## rock-salt lead monotelluride (Fm-3m), pressure: 1.5 GPa
DFT (r2SCAN) results
average volume per atom: 33.6 Å³/atom
measured: PbTe (Fm-3m) at ambient pressure: volume 33.61 Å³/atom (298 K, diffraction)

## ferroelectric lithium metatantalate (R3c), +1% uniaxial strain parallel to [11-20]
CHGNet 0.3.0 (machine-learned potential) results
average volume per atom: 11.0 Å³/atom
measured: unstrained LiTaO3 (R3c): volume 10.57 Å³/atom (293 K, diffraction)

## CsTlF3 (Pm-3m)
PBE+D3(BJ) results
average volume per atom: 21.5 Å³/atom

## Au1 Ga1 Te2 (R-3m), pressure: 2 GPa
DFT-PBE results
average volume per atom: 24.2 Å³/atom

## zinc-blende AlAs (F-43m), -3% biaxial strain in the (001) plane
DFT (LDA) results
average volume per atom: 21.9 Å³/atom
measured: unstrained AlAs (F-43m): volume 22.67 Å³/atom (diffraction)

## Ca2TiSnO6 (P4/mmm)
CHGNet 0.3.0+D3(BJ) (machine-learned potential) results
average volume per atom: 12.4 Å³/atom

## Cd1 O1 Sr1 Te1 (Cmcm)
rev-vdW-DF2 results
average volume per atom: 24.3 Å³/atom

## titanium orthosilicate (TiSiO4) (F-43m)
MACE-MPA-0 (machine-learned potential) results
average volume per atom: 20.9 Å³/atom